Computed values

HfSn₃S₆Se₂ [P3m1, #156]
functional: PET-OMAD-S+D3(BJ) (machine-learned potential)
elastic constant C44: 15.27 GPa
Poisson's ratio (Hill average): 0.252

LaNiSn2 [Cmcm], +1.6% biaxial strain in the (001) plane
functional: DFT-r2SCAN
lattice constant a: 4.603 Å
lattice constant b: 18.59 Å
lattice constant c: 4.495 Å
density: 7.512 g/cm³
mean distance to the nearest neighbour: 2.752 Å
shortest distance from Ni to its first shell of neighbours: 2.504 Å

TeSe₃O₈ [C2, #5]
functional: SCAN+rVV10
electron effective mass: 0.88 electron masses

V₂SiP₂S₂ [P-6m2, #187]
functional: DFT-PBEsol
formation energy: -0.37 eV per atom

YGaCO [R-3m]
functional: SevenNet-0 (machine-learned potential)
remark: without LO-TO splitting
highest zone-center phonon: 524 cm⁻¹

TiNbMoCu [Pmmm], +0.5% biaxial strain in the (001) plane
functional: SevenNet-l3i5 (machine-learned potential)
volume: 15.8 Å³ per atom

MnSe [P6₃/mmc, #194]
functional: DFT-r2SCAN
remark: not the ground state; doubtful: it relaxed to a cell whose proportions differ from the given one's by over 8%
formation energy: -0.86 eV per atom
lab value: MnSe (Fm-3m): formation enthalpy = -156.5 kJ/mol (powder, 298 K, Knudsen effusion at 1414-1628 K)

CuAgSbO₃ [Pc, #7], in the CuAgBiO₃ lattice
functional: DFT-r2SCAN
hole mass (harmonic mean over directions): 2.044 m_e
shear modulus (Hill average): 18.24 GPa
Young's modulus (Hill average): 47.85 GPa
Poisson's ratio (Hill average): 0.312
longitudinal speed of sound in a polycrystal: 3.157 km/s

Ir₂Si [I4/mmm, #139], in the Pt₂Si lattice
functional: r2SCAN-L
computed band gap: 0.00 eV

Pb₂Cu₂ZnO₂S₂ [I4/mmm, #139]
functional: DFT-HSE06
computed smallest direct gap: 1.749 eV

Sn5Pb2Si3 [Imm2]
functional: DFT-PBEsol
volume: 30.8 Å³ per atom

Fe10CoPd [C2/m], +2% uniaxial strain along [010], other dimensions held
functional: DFT-HSE06
magnetic moment: 2.61 μB per atom

Zr₈V [I4/mmm, #139]
functional: HISS
remark: not the ground state; doubtful
density of states within about 0.2 eV of the Fermi level: 1.327 states/eV per atom

Y3VCo8 [R3m]
functional: PBEsol+DMFT
largest lasting moment of a d shell in the paramagnet: 1.188 μB
largest instantaneous moment of a d shell: 2.340 μB
mass enhancement of the quasiparticles: 1.701

PtS [Fm-3m]
functional: M06-SX
computed band gap: 0.00 eV
lab value: PtS (tetragonal, B17, P42/mmc): band gap = 0.64 eV (polycrystal, thermal gap, p-type)

Mg₂Hg₃S₄Se [Imm2, #44]
functional: DFT-HSE06
computed band gap: 1.52 eV